Calculations on CoC6N6H3 (P-31m) with r²SCAN yield a calculated electronic band gap of 4.7 eV. With HSE06+D3(BJ), we obtain for C4H4GaI3N2 (P-1, No. 2) (-0.8% (001) biaxial strain) a calculated electronic band gap of 3.3 eV. With TASK, we obtain for Ir9TaV2 (P4/mmm, No. 123) a calculated electronic band gap of 0.0 eV. Calculations on TiBaS4 (C2/c, No. 15) with GGA-PBEsol yield a calculated electronic band gap of 1.2 eV. With HSE, we obtain for CuIrO4 (Cmmm, No. 65) a calculated electronic band gap of 0.0 eV. Calculations on ZnCo2Hf2 (P4/mbm, No. 127) with MS0 yield a calculated electronic band gap of 0.0 eV. With GLLB-SC, we obtain for KCdCO3F (P-6m2) (at 3 GPa) a calculated electronic band gap of 4.7 eV. In the lab, KCdCO3F (P-6m2) at ambient pressure shows an optical gap of 5.11 eV (powder, diffuse reflectance). With GLLB-SC, we obtain for C4H6I2N2Zn (Cmcm, No. 63) a calculated electronic band gap of 6.2 eV. Calculations on VNbHf2N4 (P-1, No. 2) (ordered P-1 structure with 80% unlike-atom pairs) with HSE yield a calculated electronic band gap of 0.0 eV. Calculations on O2ClF (Cc, No. 9) with PBEsol+D3 yield a calculated electronic band gap of 3.0 eV. With HSEsol, we obtain for WNb6Si (Pm-3, No. 200) (lattice fixed to that of V6WSi) a calculated electronic band gap of 0.0 eV. Calculations on Hg2Cd3S3Te2 (I-4m2, No. 119) with PBEsol+D3 (remark: doubtful: so small a gap may close between the k-points) yield a calculated electronic band gap of 0.0 eV. With HSE, we obtain for InFe2Hf (P4/mmm, No. 123) (lattice fixed to that of TiFe2In) a calculated electronic band gap of 0.0 eV. With HISS, we obtain for Al2Co3Nb (P4/mmm, No. 123) a calculated electronic band gap of 0.0 eV. Calculations on C4N5S3 (P-1, No. 2) (+2% (100) biaxial strain) with HSE06+D3(BJ) yield a calculated electronic band gap of 0.0 eV. Calculations on CuAg (P4/mmm, No. 123) with AM05 yield a calculated electronic band gap of 0.0 eV.